First-principles data

cubic Lu1 Ru1 in Pm-3m was studied in r2SCAN meta-GGA, where its lattice constant a equals 3.3123 Å. Measurements on it find a = 3.329 Å (diffraction).